Simulation summary

| crystal | space group | experimental value | method | remark | result |
|---|---|---|---|---|---|
| tantalum(V) oxide (Ta₂O₅) | Cmmm, #65 | Ta2O5 (phase not stated): band gap 4.0 eV | GW (G₀W₀@PBE) | - | calculated energy gap 3.4 eV |
| 2H-gold | - | - | BLYP | doubtful | D(E) averaged from about 0.2 eV below to about 0.2 eV above EF 0.296 states/eV per atom |
| Ba₂ZrTiO₆ | Fm3̄m, #225 | - | DFT-r2SCAN | - | formation energy per atom -3.5 eV atom⁻¹ |
| NiAs-type aluminium arsenide | - | AlAs (F-43m): volume 22.67 Å³/atom (diffraction) | LAK | - | V/N 18 A^3/atom |